Simulation summary

[DFT-PBEsol] ordered Mg0.4Hg0.6Te (space group Imm2): a-axis lattice constant = 4.611 Å, lattice parameter b = 22.97 Å, c lattice constant = 6.437 Å, volumetric mass density = 6.276 g/cm³, average distance from each atom to its closest neighbor = 2.797 Å
[PBE+D3(BJ)] Ta2PdS6 (space group C2/m): a-axis lattice constant = 11.59 Å, lattice parameter b = 3.245 Å, c lattice constant = 9.840 Å, volumetric mass density = 6.532 g/cm³, average distance from each atom to its closest neighbor = 2.400 Å, β (conventional cell) = 114.8 °; vs lab value: a = 11.787, b = 3.272, c = 9.971 Å (diffraction, on the paper's own axes)